First-principles data

Within DFT (PBE), HgSeTeZn (Pmm2) (ε_biax = -0.5% in the (100) plane) is found to have a lattice constant a of 4.372 Å, a lattice constant b of 4.384 Å, a lattice constant c of 6.215 Å, a density of 6.586 g/cm³, a mean distance to the nearest neighbour of 2.616 Å and a shortest distance from Se to its first shell of neighbours of 2.543 Å.

In2AsP (P-4m2) (-2% uniaxial strain along [001]) was studied in DFT (PBE), where its lattice constant a equals 4.325 Å, its lattice constant c equals 5.955 Å, its density equals 5.002 g/cm³, its mean distance to the nearest neighbour equals 2.611 Å, its shortest distance from P to its first shell of neighbours equals 2.597 Å and its longest distance from P to its first shell of neighbours equals 2.597 Å.

Cr4KO12V3 (R-3) was studied in PBE+U, where its lattice constant a equals 10.94 Å and its lattice constant c equals 6.120 Å.

Measurements on In2S6Zn3 (P3m1) find a = 3.87, c = 18.9 Å (X-ray diffraction). Measurements on In2S6Zn3 (hexagonal) find a density of 4.31 g/cm³ (calculated from lattice parameters). In2S6Zn3 (P3m1) was studied in PBE+D3(BJ), where its lattice constant a equals 3.863 Å, its lattice constant c equals 18.14 Å, its density equals 4.380 g/cm³ and its mean distance to the nearest neighbour equals 2.374 Å.

Ca2PbV2O8 (R3m) was studied in PBE+U, where its lattice constant a equals 5.725 Å and its lattice constant c equals 19.35 Å.

Within DFT (PBEsol), MnSi2Ti (P2_1) (uniaxial strain ∥ [001]: +1%) is found to have a lattice constant a of 4.625 Å, a lattice constant b of 4.752 Å, a lattice constant c of 4.707 Å, a density of 5.110 g/cm³, a mean distance to the nearest neighbour of 2.366 Å and a shortest distance from Mn to its first shell of neighbours of 2.263 Å.

GeSi3Sn2 (I-4m2) was studied in DFT (PBEsol), where its lattice constant a equals 4.131 Å, its lattice constant c equals 17.56 Å, its density equals 4.370 g/cm³, its mean distance to the nearest neighbour equals 2.512 Å, its shortest distance from Ge to its first shell of neighbours equals 2.454 Å and its longest distance from Ge to its first shell of neighbours equals 2.454 Å.

When B6Co21V2 (Fm-3m) is measured, a = 10.486 Å (Cr23C6 type (tau)). Within DFT (PBE), B6Co21V2 (Fm-3m) is found to have a lattice constant a of 10.40 Å.

GaInN2 (P-4m2) (uniaxial strain ∥ [110]: +1%) was studied in DFT (PBEsol), where its lattice constant a equals 3.350 Å, its lattice constant c equals 4.769 Å, its density equals 6.596 g/cm³, its mean distance to the nearest neighbour equals 2.018 Å, its shortest distance from N to its first shell of neighbours equals 1.976 Å and its longest distance from N to its first shell of neighbours equals 2.142 Å.

Within DFT (PBEsol), Ge2PbSi (P-4m2) (uniaxial strain ∥ [110]: +1%) is found to have a lattice constant a of 4.161 Å, a lattice constant c of 5.997 Å, a density of 6.087 g/cm³, a mean distance to the nearest neighbour of 2.512 Å, a shortest distance from Ge to its first shell of neighbours of 2.455 Å and a longest distance from Ge to its first shell of neighbours of 2.684 Å.

Within PBE+D3(BJ), Hf2Se6Zr (P-3m1) (ε_biax = +1.6% in the (0001) plane) is found to have a lattice constant a of 3.781 Å, a lattice constant c of 18.08 Å, a density of 6.839 g/cm³, a mean distance to the nearest neighbour of 2.685 Å, a shortest distance from Zr to its first shell of neighbours of 2.694 Å and a longest distance from Zr to its first shell of neighbours of 2.694 Å.

Within DFT (PBE), Cu2SSe (P3m1) (at 20 GPa) is found to have a lattice constant a of 3.661 Å, a lattice constant c of 16.09 Å, a density of 6.350 g/cm³, a mean distance to the nearest neighbour of 2.187 Å, a shortest distance from Cu to its first shell of neighbours of 2.146 Å and a longest distance from Cu to its first shell of neighbours of 2.271 Å.

Within DFT (PBEsol), Ba3HfO9Zr2 (Cmmm) (ε_biax = -1.5% in the (001) plane) is found to have a lattice constant a of 5.821 Å, a lattice constant b of 17.46 Å, a lattice constant c of 4.212 Å, a density of 7.112 g/cm³, a mean distance to the nearest neighbour of 2.234 Å and a shortest distance from O to its first shell of neighbours of 2.045 Å.

Ge2SeTe (R-3m) was studied in DFT (PBEsol), where its lattice constant a equals 4.059 Å, its lattice constant c equals 19.81 Å, its density equals 6.200 g/cm³ and its mean distance to the nearest neighbour equals 2.836 Å.

Within DFT (PBE), O6TiZr2 (P-3m1) (at 3 gigapascals) is found to have a lattice constant a of 3.565 Å, a lattice constant c of 8.568 Å, a density of 5.747 g/cm³, a mean distance to the nearest neighbour of 2.121 Å, a shortest distance from Zr to its first shell of neighbours of 2.167 Å and a longest distance from Zr to its first shell of neighbours of 2.262 Å.

Within r2SCAN meta-GGA, Ag3Se2Tl (C2/m) (ε_biax = -2.4% in the (001) plane) is found to have a lattice constant a of 16.10 Å, a lattice constant b of 4.226 Å, a lattice constant c of 9.108 Å, a density of 8.022 g/cm³, a mean distance to the nearest neighbour of 2.758 Å and a shortest distance from Se to its first shell of neighbours of 2.597 Å.

O5SnW (Pmn2_1) (uniaxial strain ∥ [001]: -2.4%) was studied in DFT (PBEsol), where its lattice constant a equals 3.837 Å, its lattice constant b equals 3.869 Å, its lattice constant c equals 13.13 Å, its density equals 6.518 g/cm³, its mean distance to the nearest neighbour equals 1.881 Å and its shortest distance from O to its first shell of neighbours equals 1.779 Å.

Within DFT (PBEsol), Ge7Ni7PtSi (Cm) (ε_biax = +1.6% in the (001) plane) is found to have a lattice constant a of 11.72 Å, a lattice constant b of 7.019 Å, a lattice constant c of 5.271 Å, a density of 8.754 g/cm³, a mean distance to the nearest neighbour of 2.338 Å and a shortest distance from Ge to its first shell of neighbours of 2.314 Å.

Al2BiLaO6 (R32) (ε_biax = -1% in the (0001) plane) was studied in r2SCAN meta-GGA, where its lattice constant a equals 5.312 Å, its lattice constant c equals 13.11 Å, its density equals 7.743 g/cm³, its mean distance to the nearest neighbour equals 2.001 Å, its shortest distance from Bi to its first shell of neighbours equals 2.395 Å and its longest distance from Bi to its first shell of neighbours equals 2.395 Å.

As measured, RuSb2 (Pnnm) has a = 5.951, b = 6.674, c = 3.179 Å (X-ray diffraction, on the paper's own axes). As measured, unstrained RuSb2 (loellingite, Pnnm) has a density of 9.063 g/cm³ (298 K). Within DFT (PBEsol), marcasite-type RuSb2 (Pnnm) (ε_biax = +0.75% in the (100) plane) is found to have a lattice constant a of 5.925 Å, a lattice constant b of 6.710 Å, a lattice constant c of 3.200 Å, a density of 8.997 g/cm³, a mean distance to the nearest neighbour of 2.626 Å and a shortest distance from Ru to its first shell of neighbours of 2.626 Å.

Measurements on SiTa3 (P42/n) find a = 10.193, c = 5.175 Å (PTi3 type) and a density of 14.11 g/cm³ (PTi3 type). Ti3P-type SiTa3 was studied in r2SCAN meta-GGA, where its lattice constant a equals 10.17 Å, its lattice constant c equals 5.191 Å, its density equals 14.12 g/cm³ and its mean distance to the nearest neighbour equals 2.575 Å.

As2Ga5P3 (R3m) (ε_biax = -2.25% in the (0001) plane) was studied in DFT (PBE), where its lattice constant a equals 3.871 Å, its lattice constant c equals 48.98 Å, its density equals 4.635 g/cm³, its mean distance to the nearest neighbour equals 2.387 Å, its shortest distance from Ga to its first shell of neighbours equals 2.373 Å and its longest distance from Ga to its first shell of neighbours equals 2.478 Å.

Co4HfZrSi4 (Cmmm) was studied in DFT (PBE), where its lattice constant a equals 5.290 Å, its lattice constant b equals 9.663 Å, its lattice constant c equals 5.290 Å, its density equals 7.587 g/cm³, its mean distance to the nearest neighbour equals 2.376 Å and its shortest distance from Zr to its first shell of neighbours equals 2.892 Å.

O6SnSr2Zr (P4/mmm) was studied in DFT (PBE), where its lattice constant a equals 4.156 Å, its lattice constant c equals 8.242 Å, its density equals 5.614 g/cm³, its mean distance to the nearest neighbour equals 2.231 Å, its shortest distance from Sn to its first shell of neighbours equals 2.040 Å and its longest distance from Sn to its first shell of neighbours equals 2.078 Å.

LiAgS2 (Pnnm) (+0.75% uniaxial strain along [001]) was studied in DFT (PBEsol), where its lattice constant a equals 6.068 Å, its lattice constant b equals 6.633 Å, its lattice constant c equals 3.575 Å, its density equals 4.130 g/cm³, its mean distance to the nearest neighbour equals 2.438 Å and its shortest distance from Ag to its first shell of neighbours equals 2.392 Å.

Within DFT (PBE), Fe4TaY (P-6m2) (ferromagnetic) is found to have a lattice constant a of 4.982 Å, a lattice constant c of 8.100 Å, a density of 9.408 g/cm³ and a mean distance to the nearest neighbour of 2.607 Å.

InSbTe3 (Immm) (at 4 gigapascals) was studied in DFT (PBE), where its lattice constant a equals 4.294 Å, its lattice constant b equals 6.133 Å, its lattice constant c equals 22.45 Å, its density equals 6.959 g/cm³ and its mean distance to the nearest neighbour equals 3.021 Å.

When BP (cubic, F-43m) at ambient pressure is measured, the density is 2.97 g/cm³ (theoretical density). wurtzite BP (at 2.5 gigapascals) was studied in DFT-LDA, where its lattice constant a equals 3.146 Å, its lattice constant c equals 5.221 Å, its density equals 3.102 g/cm³, its mean distance to the nearest neighbour equals 1.932 Å, its shortest distance from P to its first shell of neighbours equals 1.932 Å and its longest distance from P to its first shell of neighbours equals 1.952 Å.

Si2Sn2Sr (P-3m1) (uniaxial strain ∥ [0001]: +0.75%) was studied in DFT (PBE), where its lattice constant a equals 4.751 Å, its lattice constant c equals 7.036 Å, its density equals 4.603 g/cm³, its mean distance to the nearest neighbour equals 2.837 Å, its shortest distance from Sn to its first shell of neighbours equals 2.719 Å and its longest distance from Sn to its first shell of neighbours equals 2.811 Å.

Within r2SCAN meta-GGA, Si4TaTi3 (Pmmm) (at 1.5 gigapascals) is found to have a lattice constant a of 3.568 Å, a lattice constant b of 4.349 Å, a lattice constant c of 7.544 Å, a density of 6.197 g/cm³, a mean distance to the nearest neighbour of 2.590 Å and a shortest distance from Ta to its first shell of neighbours of 2.620 Å.

In the lab, PbTiO3 (I4/m) shows a = 12.385, c = 3.82 Å (293 K, diffraction). In the lab, PbTiO3 (P4mm) shows a density of 7.9 g/cm³ (single crystal). Within DFT (PBEsol), pre-perovskite PbTiO3 (I4/m) is found to have a lattice constant a of 12.39 Å, a lattice constant c of 3.772 Å, a density of 6.955 g/cm³, a mean distance to the nearest neighbour of 1.916 Å, a shortest distance from Ti to its first shell of neighbours of 1.770 Å and a longest distance from Ti to its first shell of neighbours of 1.948 Å.

Within DFT (PBEsol), N2TiZr (P4/mmm) is found to have a lattice constant a of 3.115 Å, a lattice constant c of 4.395 Å, a density of 6.505 g/cm³ and a mean distance to the nearest neighbour of 2.198 Å.